First-principles data

When ZrRu2N [P4/nmm] is calculated with vdW-DF2, the V/N is 14.3 Å³ per atom.
We ran SevenNet-0 (machine-learned potential) on V4HfSiN2 [P-6m2] and found that its V/N is 12.5 Å³ per atom.
In experiments on TiO2 (P42/mnm), the volume is 10.41 Å³/atom (diffraction). When TiO2 [P3121] is calculated with rigid-ion Morse (force field), the V/N is 19.2 Å³ per atom.
When Sc2CS [R-3m] is calculated with DFT-r2SCAN, the V/N is 15.3 Å³ per atom.
We ran DFT-r2SCAN on CoAuCu4Sn6 [P-3m1] (at 5 GPa) and found that its V/N is 18.0 Å³ per atom.
As measured, Cu3AsS4 (Pmn21) has a volume of 18.37 Å³/atom (diffraction). When luzonite Cu3AsS4 is calculated with PET-MAD-S 1.6 (machine-learned potential), the V/N is 18.2 Å³ per atom.
We ran PET-OMAD-S (machine-learned potential) on Ir4B [R-3m] and found that its V/N is 13.0 Å³ per atom.
When SnSi5 [R32] is calculated with GAM, the V/N is 22.1 Å³ per atom.
When PbGa2 [I4/mmm] is calculated with DFT-r2SCAN, the V/N is 22.9 Å³ per atom.
When SrCu4Sn2 [I4/mcm] (-1.2% (001) biaxial strain) is calculated with PET-MAD-S 1.6 (machine-learned potential), the V/N is 18.1 Å³ per atom.
Experimentally, unstrained C6Cl4O2 (P21/c) has a volume of 16.71 Å³/atom (123 K, diffraction). When C6Cl4O2 [P21/c] (+3% (001) biaxial strain) is calculated with HSE06+D3, the V/N is 18.3 Å³ per atom.
When SiGe2P4 [P21/m] is calculated with DFT-r2SCAN, the V/N is 22.8 Å³ per atom.